First-principles data

| Crystal | Symmetry | System | Theory | Volume [Å³/atom] | experimental value |
|---|---|---|---|---|---|
| monoclinic cesium antimonide (CsSb2) | #12 | - | HSEsol | 38.8 | - |
| monoclinic CuGaO(PO4) | #12 | - | r²SCAN | 11.6 | - |
| monoclinic magnesium nickel oxide (Mg3Ni2O6) | #5 | - | r²SCAN | 9.6 | - |
| La2LuScO6 | P21/c | - | GGA-PBE | 14.2 | - |
| monoclinic AlB3O6 | #5 | - | HSE | 10.6 | - |
| orthorhombic barium copper scandium selenide (BaCuScSe3) | #63 | - | GGA-PBE | 24.4 | - |
| rhombohedral potassium manganese fluoride (K3Mn2F9) | #160 | - | r²SCAN+U | 15.6 | - |
| cubic titanium nickel aluminum silicide (Ti6Ni7Al8Si8) | #225 | - | r²SCAN | 13.2 | - |
| orthorhombic manganese phosphide (Mn2P) | #63 | - | r²SCAN | 12.8 | Mn2P (P-62m): volume = 12.26 Å³/atom (diffraction) |
| TcO(SeO3) | C2/m | - | r²SCAN+rVV10 | 12.4 | - |
| monoclinic calcium gallium phosphide (Ca3Ga2P4) | #15 | - | r²SCAN | 22.3 | - |
| monoclinic Na2Mn(SO4)F2 | #15 | - | r²SCAN | 12.0 | - |
| tetragonal ordered Cs0.2Li0.8I0.6Cl0.4 | #115 | - | r²SCAN+rVV10 | 28.2 | - |
| orthorhombic iron osmium arsenide (FeOs2As6) | #58 | - | r²SCAN | 16.4 | - |
| orthorhombic silver iron chloride (AgFeCl3) | #20 | - | r²SCAN+rVV10 | 20.3 | - |
| cubic perovskite SrFeO3 | #221 | - | r²SCAN | 11.2 | - |
| Ca2I2O7 | C2/m | - | r²SCAN | 17.4 | - |
| tetragonal La4Y7Mg7Cu2 intermetallic | #99 | - | r²SCAN | 27.8 | - |
| triclinic copper palladium chloride (Cu2PdCl4) | #2 | spin-paired calculation | HSEsol | 22.3 | - |
| monoclinic calcium lutetium hafnium oxide (CaLu2HfO6) | #4 | - | r²SCANh | 12.8 | - |
| monoclinic NaOH·3H2O | #8 | - | r²SCAN+rVV10 | 7.5 | - |
| Ba2MnTeO6 | Fm-3m | - | r²SCAN | 13.9 | volume = 13.84 Å³/atom (100 K, diffraction) |
| trigonal CdZnNCl | #156 | - | r²SCAN | 19.9 | - |
| RaWO4 | I41/a | - | r²SCAN | 18.0 | - |
| orthorhombic CsPbBr3 | - | - | r²SCAN+rVV10 | 36.9 | volume = 39.83 Å³/atom (diffraction) |
| cubic cesium sodium gallium fluoride (Cs2NaGaF6) | #225 | - | HSE | 16.8 | - |
| hexagonal sodium carbide (NaC8) | #191 | - | r²SCAN+rVV10 | 10.5 | - |
| Cs3As2Br3F6 | P321 | - | r²SCAN+rVV10 | 32.5 | - |
| monoclinic NaOCN | #14 | - | GGA-PBE | 14.7 | - |
| hexagonal scandium beryllium carbide (Sc2Be3C3) | #194 | - | GGA-PBE | 9.6 | - |
| orthorhombic P2O5 | #43 | - | GGA-PBE | 13.7 | volume = 12.45 Å³/atom (diffraction) |
| cinnabar-type HgO | - | - | r²SCAN+D4 | 16.4 | HgO (Imm2): volume = 16.13 Å³/atom (diffraction) |